DFT results

Q: What does DFT-HSE06 give for the (311) surface of SrB6 [Pm-3m] (5.0 Å film)?
A: The calculated energy gap is 0.51 eV.
Experiment gives bulk SrB6 (cubic hexaboride (CaB6 type), Pm-3m) a band gap of 1.0 eV (20 K, ARPES).

Task: estimate the rigid-ion Morse (force field) result for Mg2SiGeO6 [Cm].
Answer: bulk modulus B_0 133 GPa